Simulation summary

[HSE06] SrAgAl3Ga3 (P4mm): density of states within about 0.4 eV of the Fermi level = 0.246 states/eV per atom, energy of mixing from SrAgAl6 and SrAgGa6 in the P4/mmm structure = -18.41 meV/atom
[PBEsol] rhombohedral CoIrZr2 (#166): density of states within about 0.4 eV of the Fermi level = 0.761 states/eV per atom, largest spin moment on one atom = 1.121 μB
[r²SCAN] hexagonal Rh6ZrGe4 (#187), neutral antisite rhodium on the germanium sublattice (Rh(Ge)) (9-fold site), supercell size: 33 atoms: density of states within about 0.4 eV of the Fermi level = 0.616 states/eV per atom
[r2SCAN+SOC] MgPt3 (Pm-3m), neutral Mg vacancy, 32-atom cell: density of states within about 0.4 eV of the Fermi level = 0.763 states/eV per atom
[r²SCAN] Ta3Nb3W4Mo4 (Cmmm): density of states within about 0.4 eV of the Fermi level = 0.610 states/eV per atom, energy of mixing from Ta3W2Mo2 and Nb3W2Mo2 in the Fmmm structure = 0.341 meV/atom
[r²SCAN] tetragonal Hf4N5 (#87), neutral vacant nitrogen site (Va(N)) (4-fold site), supercell size: 36 atoms: density of states within about 0.4 eV of the Fermi level = 0.236 states/eV per atom
[PBEsol] cubic RuMo3 (#223), substitutional cobalt impurity at the ruthenium site (Co(Ru)), with 12.5% cobalt: density of states within about 0.4 eV of the Fermi level = 1.087 states/eV per atom, spin polarisation near the Fermi level = -0.99 %, net spin moment of the cell = 1.427 μB, largest spin moment on one atom = 0.822 μB
[r²SCAN] MAX-phase GaTa2C, substitutional nickel impurity at the gallium site (Ni(Ga)), 1 out of 8: density of states within about 0.4 eV of the Fermi level = 0.369 states/eV per atom
[HSE06] CoCuIn (Cmcm), Fe substituting for Co, 1 in 8: density of states within about 0.4 eV of the Fermi level = 0.266 states/eV per atom, spin polarisation near the Fermi level = -0.27 %, net spin moment of the cell = 1.415 μB, largest spin moment on one atom = 3.298 μB
[r2SCAN+SOC] Zr2O (P-31m), neutral O vacancy (site 2 of 2), 27-atom cell (remark: doubtful: the average over energy may be far from the value at the Fermi level itself, and can even change the other way): density of states within about 0.4 eV of the Fermi level = 0.469 states/eV per atom
[MS0] trigonal Hf4S2Se5Te (#156), neutral antisite selenium on the sulfur sublattice (Se(S)) (site 2 of 2), supercell size: 48 atoms: density of states within about 0.4 eV of the Fermi level = 0.141 states/eV per atom
[PBEsol] Zr3PdAu2Zn3 (P-62m), neutral Zr vacancy, 27-atom cell: density of states within about 0.4 eV of the Fermi level = 0.740 states/eV per atom
[r²SCAN] rhombohedral Ni8YMg3 (#160): density of states within about 0.4 eV of the Fermi level = 0.875 states/eV per atom
[SCAN] tetragonal Ag3Au12Pd (#123): density of states within about 0.4 eV of the Fermi level = 0.306 states/eV per atom
[v2-sregTM] orthorhombic Fe2Ti4As3 (#38): density of states within about 0.4 eV of the Fermi level = 0.695 states/eV per atom, spin polarisation near the Fermi level = -14.05 %, largest spin moment on one atom = 1.725 μB
[MGGAC] AlB2-type chromium diboride: density of states within about 0.4 eV of the Fermi level = 0.324 states/eV per atom, spin polarisation near the Fermi level = 55.04 %, largest spin moment on one atom = 2.241 μB; vs measured: ordered moment 0.5 μB (hexagonal C32 (AlB2-type), single crystal, for Cr, neutron scattering)
[PBEsol] orthorhombic Al8Mn4Ca (#71), neutral antisite calcium on the aluminum sublattice (Ca(Al)) (12-fold site), supercell size: 26 atoms (remark: doubtful: it relaxed to a cell whose proportions differ from the given one's by over 8%): density of states within about 0.4 eV of the Fermi level = 0.761 states/eV per atom, spin polarisation near the Fermi level = -1.05 %, net spin moment of the cell = 0.531 μB, largest spin moment on one atom = 0.916 μB
[HSEsol] tetragonal Pt5Ni3Si4 (#121): density of states within about 0.4 eV of the Fermi level = 0.253 states/eV per atom, energy of mixing from Pt2Si and Ni2Si in the I4/mmm structure = -22.59 meV/atom
[r2SCAN+SOC] orthorhombic Zn2MgSr5 (#69), neutral antisite zinc on the magnesium sublattice (Zn(Mg)), supercell size: 32 atoms: density of states within about 0.4 eV of the Fermi level = 1.065 states/eV per atom
[OFR2] trigonal NbTaSi3C5 (#156), neutral antisite tantalum on the niobium sublattice (Ta(Nb)), supercell size: 40 atoms: density of states within about 0.4 eV of the Fermi level = 0.320 states/eV per atom
[r²SCAN] monoclinic Cu5Pd6V (#12), substitutional silver impurity at the copper site (Ag(Cu)) (site 3 of 3), 1 out of 15: density of states within about 0.4 eV of the Fermi level = 0.572 states/eV per atom
[optPBE-vdW] hexagonal NbC (niobium(IV) carbide) (#194), substitutional vanadium impurity at the niobium site (site 1 of 2), 1 out of 24: density of states within about 0.4 eV of the Fermi level = 0.404 states/eV per atom
[r²SCAN] Ni3Cu4 (I4/mmm), neutral Ni vacancy (next to 8 Cu and 4 Ni), 35-atom cell: density of states within about 0.4 eV of the Fermi level = 0.704 states/eV per atom, spin polarisation near the Fermi level = -44.61 %, net spin moment of the cell = 6.9 μB, largest spin moment on one atom = 0.675 μB
[r2SCAN+SOC] tetragonal BiPd6Ta (#123), neutral antisite palladium on the bismuth sublattice (Pd(Bi)), supercell size: 32 atoms: density of states within about 0.4 eV of the Fermi level = 0.422 states/eV per atom
[r²SCAN] Mg4ZrNb3N8 (R-3m), neutral Zr-on-Mg antisite (site 1 of 2), 32-atom cell: density of states within about 0.4 eV of the Fermi level = 0.319 states/eV per atom
[HSE03] trigonal SnGe5Si2 (#156), substitutional arsenic impurity at the silicon site (As(Si)) (site 3 of 4), with 6.25% arsenic: density of states within about 0.4 eV of the Fermi level = 0.103 states/eV per atom
[rMGGAC] tetragonal NiPt3Co2 (#123), substitutional iron impurity at the cobalt site (Fe(Co)) (site 1 of 3), with 25% iron (remark: doubtful): density of states within about 0.4 eV of the Fermi level = 0.965 states/eV per atom, spin polarisation near the Fermi level = -52.11 %, net spin moment of the cell = 5.926 μB, largest spin moment on one atom = 3.339 μB
[LDA] orthorhombic AgPd5Ca6 (#65): density of states within about 0.4 eV of the Fermi level = 0.343 states/eV per atom
[HSE03] monoclinic MoNb10 (#12): density of states within about 0.4 eV of the Fermi level = 1.183 states/eV per atom
[HSE06] hexagonal FeCa3N3 (#176): density of states within about 0.4 eV of the Fermi level = 0.206 states/eV per atom, largest spin moment on one atom = 2.313 μB
[HSE12s] rhombohedral TiHf6N7 (#148), neutral hydrogen interstitial defect (H(i)), supercell size: 28 atoms: density of states within about 0.4 eV of the Fermi level = 0.269 states/eV per atom
[LDA] Mo3Ta3S5NSe6, isolated sheet, closely spaced impurity pair (remark: doubtful: the cells may differ in a second way, such as a distortion that only some of them made, so their differences needn't come from the stated change): density of states within about 0.4 eV of the Fermi level = 0.429 states/eV per atom